With Boltzmann equation in r2SCAN+rVV10, we obtain for L-Mg2NF a coherence fraction κ_C/(κ_P + κ_C) at 300 K from r2SCAN BTE calculations of 3.53 %, a κ_ph anisotropy ratio (max/min, 300 K, r2SCAN-BTE) of 1.57, a r2SCAN BTE phonon thermal conductivity κ_ph in the direction of poorest heat conduction at 300 K of 10.63 W/(m·K), a mean phonon Γ/ω at 300 K (r2SCAN BTE) of 2.00 % and an average κ_L at 300 K (BTE, r2SCAN) of 14.67 W/(m·K). With Boltzmann equation in r2SCAN, we obtain for Ga4SnSb2Te (space group I-42m) a coherence fraction κ_C/(κ_P + κ_C) at 300 K from r2SCAN BTE calculations of 0.99 %, a κ_ph anisotropy ratio (max/min, 300 K, r2SCAN-BTE) of 1.12, a r2SCAN BTE phonon thermal conductivity κ_ph in the direction of poorest heat conduction at 300 K of 12.64 W/(m·K), a mean phonon Γ/ω at 300 K (r2SCAN BTE) of 0.71 % and an average lattice thermal conductivity at 300 K (r2SCAN) of 13.66 W/(m·K). Calculations on ZnGeO3 ilmenite with Boltzmann equation in r2SCAN yield a coherence fraction κ_C/(κ_P + κ_C) at 300 K from r2SCAN BTE calculations of 3.87 %, a κ_ph anisotropy (most conductive over least conductive direction) at T = 300 K in r2SCAN of 1.49, a smallest principal value of the lattice thermal conductivity tensor at 300 K calculated with the r²SCAN functional of 7.15 W/(m·K), a mean relative phonon linewidth at 300 K (r2SCAN) of 1.8 % and an average κ_L at 300 K (BTE, r2SCAN) of 9.49 W/(m·K). With Boltzmann equation in r2SCAN, we obtain for tetragonal Ag2BeSiTe4 (space group I-4, no. 82) a coherence fraction κ_C/(κ_P + κ_C) at 300 K from r2SCAN BTE calculations of 6.00 %, a κ_ph anisotropy ratio (max/min, 300 K, r2SCAN-BTE) of 1.19, a r2SCAN BTE phonon thermal conductivity κ_ph in the direction of poorest heat conduction at 300 K of 1.39 W/(m·K), a mean relative phonon linewidth at 300 K (r2SCAN) of 2.7 % and an average κ_L at 300 K (BTE, r2SCAN) of 1.57 W/(m·K). Calculations on orthorhombic CaSc2O4 (space group Pnma, no. 62) with Boltzmann equation in r2SCAN yield a coherence fraction κ_C/(κ_P + κ_C) at 300 K from r2SCAN BTE calculations of 9.80 %, a κ_ph anisotropy ratio (max/min, 300 K, r2SCAN-BTE) of 2.36, a r2SCAN BTE phonon thermal conductivity κ_ph in the direction of poorest heat conduction at 300 K of 4.74 W/(m·K), a mean phonon Γ/ω at 300 K (r2SCAN BTE) of 1.87 %, an average κ_L at 300 K (BTE, r2SCAN) of 6.93 W/(m·K) and an average lattice thermal conductivity at 300 K for a grain size of 20 nm (r2SCAN) of 3.82 W/(m·K). Calculations on HgZnS2 (space group R3m) with Boltzmann equation in r2SCAN+rVV10 yield a coherence fraction κ_C/(κ_P + κ_C) at 300 K from r2SCAN BTE calculations of 7.00 %, a κ_ph anisotropy ratio (max/min, 300 K, r2SCAN-BTE) of 2.16, a r2SCAN BTE phonon thermal conductivity κ_ph in the direction of poorest heat conduction at 300 K of 0.85 W/(m·K), a mean phonon Γ/ω at 300 K (r2SCAN BTE) of 5.40 % and a r²SCAN+rVV10 κ_l,avg at T = 300 K of 1.5 W/(m·K). With Boltzmann equation in r2SCAN, we obtain for calcium-ferrite-type CaGa2O4 (space group Pnma) a coherence fraction κ_C/(κ_P + κ_C) at 300 K from r2SCAN BTE calculations of 8.97 %, a κ_ph anisotropy ratio (max/min, 300 K, r2SCAN-BTE) of 1.72, a r2SCAN BTE phonon thermal conductivity κ_ph in the direction of poorest heat conduction at 300 K of 6.21 W/(m·K), a mean phonon Γ/ω at 300 K (r2SCAN BTE) of 2.16 % and an average lattice thermal conductivity at 300 K (r2SCAN) of 7.8 W/(m·K). Calculations on GeTeSe (space group P21/m) with Boltzmann equation in r2SCAN+rVV10 yield a coherence fraction κ_C/(κ_P + κ_C) at 300 K from r2SCAN BTE calculations of 4.85 % and a mean relative phonon linewidth at 300 K (dispersion-corrected r2SCAN) of 3.0 %. With Boltzmann equation in r2SCAN+rVV10, we obtain for monoclinic InAl2As3 (space group Cc, no. 9) a coherence fraction κ_C/(κ_P + κ_C) at 300 K from r2SCAN BTE calculations of 0.48 %, a κ_ph anisotropy ratio (max/min, 300 K, r2SCAN-BTE) of 1.17, a r2SCAN BTE phonon thermal conductivity κ_ph in the direction of poorest heat conduction at 300 K of 18.62 W/(m·K), a mean phonon Γ/ω at 300 K (r2SCAN BTE) of 0.38 % and a r²SCAN+rVV10 κ_l,avg at T = 300 K of 20.1 W/(m·K). With Boltzmann equation in r2SCAN, we obtain for BaY4Si5O17 (space group P21/m) a coherence fraction κ_C/(κ_P + κ_C) at 300 K from r2SCAN BTE calculations of 30.67 % and a mean phonon Γ/ω at 300 K (r2SCAN BTE) of 2.98 %. Calculations on tetragonal ZnBeGe2N4 (space group I-4, no. 82) with Boltzmann equation in r2SCAN yield a coherence fraction κ_C/(κ_P + κ_C) at 300 K from r2SCAN BTE calculations of 0.20 %, a κ_ph anisotropy (most conductive over least conductive direction) at T = 300 K in r2SCAN of 1.22, a smallest principal value of the lattice thermal conductivity tensor at 300 K calculated with the r²SCAN functional of 47.36 W/(m·K), a mean relative phonon linewidth at 300 K (r2SCAN) of 0.3 % and an average κ_L at 300 K (BTE, r2SCAN) of 50.84 W/(m·K). Calculations on monoclinic Cd2Si2AsP3 (space group C2, no. 5) with Boltzmann equation in r2SCAN yield a coherence fraction κ_C/(κ_P + κ_C) at 300 K from r2SCAN BTE calculations of 0.74 %, a κ_ph anisotropy ratio (max/min, 300 K, r2SCAN-BTE) of 1.09, a r2SCAN BTE phonon thermal conductivity κ_ph in the direction of poorest heat conduction at 300 K of 9.61 W/(m·K), a mean phonon Γ/ω at 300 K (r2SCAN BTE) of 0.94 % and an average lattice thermal conductivity at 300 K (r2SCAN) of 10.0 W/(m·K). Calculations on Mg2WO5 (space group Cmcm) with Boltzmann equation in r2SCAN yield a coherence fraction κ_C/(κ_P + κ_C) at 300 K from r2SCAN BTE calculations of 19.35 %, a κ_ph anisotropy ratio (max/min, 300 K, r2SCAN-BTE) of 2.25, a smallest principal value of the lattice thermal conductivity tensor at 300 K calculated with the r²SCAN functional of 2.31 W/(m·K), a mean phonon Γ/ω at 300 K (r2SCAN BTE) of 4.49 % and an average κ_L at 300 K (BTE, r2SCAN) of 3.39 W/(m·K). Calculations on Y3AlO6 (space group Cmc21) with Boltzmann equation in r2SCAN yield a coherence fraction κ_C/(κ_P + κ_C) at 300 K from r2SCAN BTE calculations of 8.48 % and a mean relative phonon linewidth at 300 K (r2SCAN) of 1.8 %. Calculations on rhombohedral Zn2Al2O5 (space group R3m, no. 160) with Boltzmann equation in r2SCAN yield a coherence fraction κ_C/(κ_P + κ_C) at 300 K from r2SCAN BTE calculations of 2.75 %, a κ_ph anisotropy ratio (max/min, 300 K, r2SCAN-BTE) of 1.65, a r2SCAN BTE phonon thermal conductivity κ_ph in the direction of poorest heat conduction at 300 K of 11.00 W/(m·K), a mean relative phonon linewidth at 300 K (r2SCAN) of 1.9 % and an average lattice thermal conductivity at 300 K (r2SCAN) of 15.76 W/(m·K). With Boltzmann equation in r2SCAN, we obtain for rhombohedral AuScS2 (space group R-3m, no. 166) a coherence fraction κ_C/(κ_P + κ_C) at 300 K from r2SCAN BTE calculations of 1.34 %, a κ_ph anisotropy ratio (max/min, 300 K, r2SCAN-BTE) of 1.38, a r2SCAN BTE phonon thermal conductivity κ_ph in the direction of poorest heat conduction at 300 K of 6.86 W/(m·K), a mean phonon Γ/ω at 300 K (r2SCAN BTE) of 1.80 % and an average κ_L at 300 K (BTE, r2SCAN) of 7.74 W/(m·K). With Boltzmann equation in r2SCAN, we obtain for monoclinic ZnWO4 a coherence fraction κ_C/(κ_P + κ_C) at 300 K from r2SCAN BTE calculations of 8.40 %, a κ_ph anisotropy ratio (max/min, 300 K, r2SCAN-BTE) of 2.48, a r2SCAN BTE phonon thermal conductivity κ_ph in the direction of poorest heat conduction at 300 K of 2.59 W/(m·K), a mean phonon Γ/ω at 300 K (r2SCAN BTE) of 2.50 % and an average lattice thermal conductivity at 300 K (r2SCAN) of 4.37 W/(m·K). When it is measured, the thermal conductivity is 4.76 W/(m K) (along a, 300 K, steady-state longitudinal heat flow). With Boltzmann equation in r2SCAN, we obtain for orthorhombic BiMnS2Cl (space group Pnma, no. 62) a coherence fraction κ_C/(κ_P + κ_C) at 300 K from r2SCAN BTE calculations of 15.94 % and a mean phonon Γ/ω at 300 K (r2SCAN BTE) of 4.66 %. With Boltzmann equation in r2SCAN, we obtain for PbSb2O6-type CaSb2O6 (space group P-31m, no. 162) a coherence fraction κ_C/(κ_P + κ_C) at 300 K from r2SCAN BTE calculations of 1.65 %, a κ_ph anisotropy ratio (max/min, 300 K, r2SCAN-BTE) of 2.72, a r2SCAN BTE phonon thermal conductivity κ_ph in the direction of poorest heat conduction at 300 K of 6.12 W/(m·K), a mean phonon Γ/ω at 300 K (r2SCAN BTE) of 0.85 % and an average lattice thermal conductivity at 300 K (r2SCAN) of 13.15 W/(m·K). With Boltzmann equation in r2SCAN+rVV10, we obtain for trigonal AlGeTe3 (space group P-31m, no. 162) a coherence fraction κ_C/(κ_P + κ_C) at 300 K from r2SCAN BTE calculations of 3.87 %, a κ_ph anisotropy ratio (max/min, 300 K, r2SCAN-BTE) of 4.81, a r2SCAN BTE phonon thermal conductivity κ_ph in the direction of poorest heat conduction at 300 K of 1.05 W/(m·K), a mean phonon Γ/ω at 300 K (r2SCAN BTE) of 2.39 % and an average κ_L at 300 K (BTE, r2SCAN) of 3.70 W/(m·K). Calculations on InS (space group P63/mmc) with Boltzmann equation in r2SCAN+rVV10 yield a coherence fraction κ_C/(κ_P + κ_C) at 300 K from r2SCAN BTE calculations of 0.36 %, a κ_lat anisotropy (most conductive over least conductive direction) at T = 300 K in r2SCAN with a dispersion correction of 6.9, a r2SCAN BTE phonon thermal conductivity κ_ph in the direction of poorest heat conduction at 300 K of 2.08 W/(m·K), a mean relative phonon linewidth at 300 K (dispersion-corrected r2SCAN) of 0.7 % and an average κ_L at 300 K (BTE, r2SCAN) of 10.22 W/(m·K). With Boltzmann equation in r2SCAN+rVV10, we obtain for monoclinic AgMg2InSe4 (space group Cm, no. 8) a coherence fraction κ_C/(κ_P + κ_C) at 300 K from r2SCAN BTE calculations of 10.00 %, a κ_ph anisotropy ratio (max/min, 300 K, r2SCAN-BTE) of 1.83, a r2SCAN BTE phonon thermal conductivity κ_ph in the direction of poorest heat conduction at 300 K of 0.82 W/(m·K), a mean phonon Γ/ω at 300 K (r2SCAN BTE) of 4.80 % and an average κ_L at 300 K (BTE, r2SCAN) of 1.12 W/(m·K). Calculations on alpha-PrB3O6 with Boltzmann equation in r2SCAN+rVV10 yield a coherence fraction κ_C/(κ_P + κ_C) at 300 K from r2SCAN BTE calculations of 7.00 %, a κ_ph anisotropy ratio (max/min, 300 K, r2SCAN-BTE) of 2.86, a r2SCAN BTE phonon thermal conductivity κ_ph in the direction of poorest heat conduction at 300 K of 3.86 W/(m·K), a mean phonon Γ/ω at 300 K (r2SCAN BTE) of 1.50 % and a r²SCAN+rVV10 κ_l,avg at T = 300 K of 6 W/(m·K). Calculations on kesterite Ag2ZnGeS4 (space group I-4, no. 82) with Boltzmann equation in r2SCAN+rVV10 yield a coherence fraction κ_C/(κ_P + κ_C) at 300 K from r2SCAN BTE calculations of 19.02 %, a κ_ph anisotropy ratio (max/min, 300 K, r2SCAN-BTE) of 1.30, a r2SCAN BTE phonon thermal conductivity κ_ph in the direction of poorest heat conduction at 300 K of 0.57 W/(m·K), a mean phonon Γ/ω at 300 K (r2SCAN BTE) of 4.36 % and a r²SCAN+rVV10 κ_l,avg at T = 300 K of 0.687 W/(m·K). Calculations on BaTi5O11 (space group P21/c) with Boltzmann equation in r2SCAN yield a coherence fraction κ_C/(κ_P + κ_C) at 300 K from r2SCAN BTE calculations of 47.64 % and a mean phonon Γ/ω at 300 K (r2SCAN BTE) of 4.82 %. With Boltzmann equation in r2SCAN, we obtain for ZnGaPS (space group R3m) a coherence fraction κ_C/(κ_P + κ_C) at 300 K from r2SCAN BTE calculations of 0.32 %, a κ_ph anisotropy ratio (max/min, 300 K, r2SCAN-BTE) of 1.09, a r2SCAN BTE phonon thermal conductivity κ_ph in the direction of poorest heat conduction at 300 K of 30.35 W/(m·K), a mean phonon Γ/ω at 300 K (r2SCAN BTE) of 1.22 % and an average lattice thermal conductivity at 300 K (r2SCAN) of 31.2 W/(m·K). With Boltzmann equation in r2SCAN, we obtain for orthorhombic KLi2P (space group Pmmn, no. 59) a coherence fraction κ_C/(κ_P + κ_C) at 300 K from r2SCAN BTE calculations of 5.00 %, a κ_ph anisotropy ratio (max/min, 300 K, r2SCAN-BTE) of 2.79, a r2SCAN BTE phonon thermal conductivity κ_ph in the direction of poorest heat conduction at 300 K of 1.70 W/(m·K), a mean phonon Γ/ω at 300 K (r2SCAN BTE) of 2.50 % and an average lattice thermal conductivity at 300 K (r2SCAN) of 3.03 W/(m·K). With Boltzmann equation in r2SCAN, we obtain for orthorhombic MgCd2ZnO4 (space group Imma, no. 74) a coherence fraction κ_C/(κ_P + κ_C) at 300 K from r2SCAN BTE calculations of 13.38 %, a κ_ph anisotropy ratio (max/min, 300 K, r2SCAN-BTE) of 1.11, a r2SCAN BTE phonon thermal conductivity κ_ph in the direction of poorest heat conduction at 300 K of 4.76 W/(m·K), a mean phonon Γ/ω at 300 K (r2SCAN BTE) of 4.94 % and an average κ_L at 300 K (BTE, r2SCAN) of 5.01 W/(m·K). Calculations on ZnSc2S4 (space group Fd-3m) with Boltzmann equation in r2SCAN yield a coherence fraction κ_C/(κ_P + κ_C) at 300 K from r2SCAN BTE calculations of 3.75 %, a κ_ph anisotropy ratio (max/min, 300 K, r2SCAN-BTE) of 1.00, a r2SCAN BTE phonon thermal conductivity κ_ph in the direction of poorest heat conduction at 300 K of 9.05 W/(m·K), a mean phonon Γ/ω at 300 K (r2SCAN BTE) of 1.52 % and an average lattice thermal conductivity at 300 K (r2SCAN) of 9 W/(m·K). Calculations on tetragonal BiGa2S4 (space group P4/nnc, no. 126) with Boltzmann equation in r2SCAN+rVV10 yield a coherence fraction κ_C/(κ_P + κ_C) at 300 K from r2SCAN BTE calculations of 4.39 %, a κ_ph anisotropy ratio (max/min, 300 K, r2SCAN-BTE) of 2.17, a r2SCAN BTE phonon thermal conductivity κ_ph in the direction of poorest heat conduction at 300 K of 3.48 W/(m·K), a mean phonon Γ/ω at 300 K (r2SCAN BTE) of 1.62 % and an average κ_L at 300 K (BTE, r2SCAN) of 4.83 W/(m·K). Calculations on tetragonal MgCd2ZnTe4 (space group I-4, no. 82) with Boltzmann equation in r2SCAN+rVV10 yield a coherence fraction κ_C/(κ_P + κ_C) at 300 K from r2SCAN BTE calculations of 2.00 %, a κ_ph anisotropy ratio (max/min, 300 K, r2SCAN-BTE) of 1.09, a r2SCAN BTE phonon thermal conductivity κ_ph in the direction of poorest heat conduction at 300 K of 4.43 W/(m·K), a mean phonon Γ/ω at 300 K (r2SCAN BTE) of 1.50 % and an average κ_L at 300 K (BTE, r2SCAN) of 4.71 W/(m·K). Calculations on tetragonal CsCd4P3 (space group P4/mmm, no. 123) with Boltzmann equation in r2SCAN+rVV10 yield a coherence fraction κ_C/(κ_P + κ_C) at 300 K from r2SCAN BTE calculations of 8.50 %, a κ_ph anisotropy ratio (max/min, 300 K, r2SCAN-BTE) of 2.80, a r2SCAN BTE phonon thermal conductivity κ_ph in the direction of poorest heat conduction at 300 K of 0.64 W/(m·K), a mean phonon Γ/ω at 300 K (r2SCAN BTE) of 4.38 % and an average κ_L at 300 K (BTE, r2SCAN) of 1.40 W/(m·K).